DFT results

compound & space group & functional & volume [Å³ per atom] & experimental value \\
\hline
Pd4Al5Si3 & P-43m & PBEsol & 16 & - \\
LuRhH3 & Pm-3m, #221 & PBE & 10 & - \\
YPaPt4 & Cmcm, #63 & r²SCAN & 19 & - \\
LiBeSb & P63mc & r²SCAN & 17 & volume = 16.78 Å³/atom (diffraction) \\
ordered In0.25Ga0.75Se & Pm, #6 & r2SCAN+rVV10 & 26 & - \\
In3P4H3 & P63mc, #186 & HSE06 & 21 & - \\
YRuGa & Pnma, #62 & r²SCAN & 19 & - \\
PbY4Ge3O14 & R-3m, #166 & r²SCAN & 12 & - \\